With GW (G0W0@PBE), we obtain for InHF2 [P4/mmm, no. 123] ((001) in-plane biaxial strain of -2.4%) a computed minimum direct energy gap of 5.228 eV.
Calculations on MnSe [P6_3/mmc, no. 194] with GGA-PBEsol yield an a of 3.677 Å, a c lattice constant of 6.048 Å, a density ρ of 6.280 g cm⁻³, an average distance from each atom to its closest neighbor of 2.606 Å, a minimum first-shell coordination distance d_min of Se of 2.606 Å and a largest Se–ligand distance in the first coordination shell of 2.606 Å. Experiment gives it a = 3.87, c = 6.3 Å (NiAs type, powder, 4.2 K, neutron diffraction). Experiment gives MnSe (Fm-3m) a density of 5.55 g/cm³ (288 K).
With SCAN, we obtain for ZrTi3Ge4Si4 [C2, no. 5] a D(E) averaged from about 0.4 eV below to about 0.4 eV above E_F of 0.347 states/eV per atom.
With r2SCAN meta-GGA, we obtain for Hf2NbN3 [I4/mmm, no. 139] an a of 3.166 Å, a c lattice constant of 13.50 Å, a density ρ of 12.07 g cm⁻³ and an average distance from each atom to its closest neighbor of 2.198 Å.
Calculations on Zr6HfGeO16 [C2, no. 5] with GGA-PBE yield an E_form of -3.2 eV/atom.
Calculations on TiTa [Pmmn, no. 59] with r2SCAN meta-GGA (remark: doubtful) yield an avg. Fermi velocity v_F of 3.184 10⁵ m/s.
Calculations on rock-salt TaC [Fm-3m, no. 225] with GGA-PBE yield a cell volume per atom of 11 A^3/atom. In experiments on it, the volume is 11.04 Å³/atom (diffraction).
Calculations on LaYPt4Ga4 [P4mm, no. 99] ((001) in-plane biaxial strain of +1%) with GGA-PBEsol yield a strain-induced change in total energy of 1.558 meV atom⁻¹ and a direction-averaged in-plane stress σ_ip (positive for tension) of 0.811 GPa.
With SevenNet-l3i5 (machine-learned potential), we obtain for LaAgOS [I-4m2, no. 119] a cell volume per atom of 20 A^3/atom. As measured, LaAgOS (P4/nmm) has a volume of 18.74 Å³/atom (diffraction).
With DFT-LDA, we obtain for TiTa5Al2C4 [P3m1] (-1.6% uniaxial strain along [11-20]) a mean ε_trans of 0.374 %.
Calculations on FeMn2Ni [P4/mmm, no. 123] with PET-OMat-S (machine-learned potential) (remark: not the ground state) yield a single-crystal elastic constant C44 of 172.4 GPa, a Poisson's ratio from the Hill-averaged bulk and shear moduli of 0.010, an aggregate compressional wave velocity V_P of 5.240 km s⁻¹, a polycrystalline transverse sound velocity of 3.687 km s⁻¹ and an elastic Debye temperature θ_D of 538.0 K.
Calculations on TiSiC2 [R3m, no. 160] with GGA-PBEsol yield a harmonic average of the effective mass of holes over crystal directions of 1.370 mₑ, a Hill-averaged shear modulus G_H of 63.96 GPa, a Hill Young's modulus E_H of 172.5 GPa, a single-crystal elastic constant C11 of 349.4 GPa and a single-crystal elastic constant C12 of 113.5 GPa.
With GGA-PBEsol, we obtain for Mn3AlC [Pm-3m] (-0.8% uniaxial strain along [110]) a magnetic moment per atom of 0.8 Bohr magnetons per atom. Experiment gives unstrained Mn3AlC (Pm-3m) a saturation moment per atom of 0.756 μB.
With GGA-PBEsol, we obtain for Li4AsF [R-3m, no. 166] an E_form of -1.3 eV/atom.
With r2SCAN meta-GGA, we obtain for MgSiSb2 [R-3m, no. 166] a D(E) averaged from about 0.2 eV below to about 0.2 eV above E_F of 0.514 states/eV per atom and an avg. Fermi velocity v_F of 7.136 10⁵ m/s.
With r2SCAN meta-GGA, we obtain for Lu5Sn3 [P6_3/mcm, no. 193] a Hill-averaged shear modulus G_H of 52.20 GPa, a Hill Young's modulus E_H of 126.5 GPa, a single-crystal elastic constant C11 of 159.3 GPa, a single-crystal elastic constant C12 of 50.99 GPa, a single-crystal elastic constant C13 of 30.10 GPa and a single-crystal elastic constant C33 of 125.0 GPa.